Calculated properties

[optB86b-vdW] Heusler Ru2HfSn [Fm-3m]: calculated band gap = 0.00 eV
[AM05] orthorhombic OsB2: bulk modulus = 335 GPa; vs observed: bulk modulus = 343 GPa (equation of state)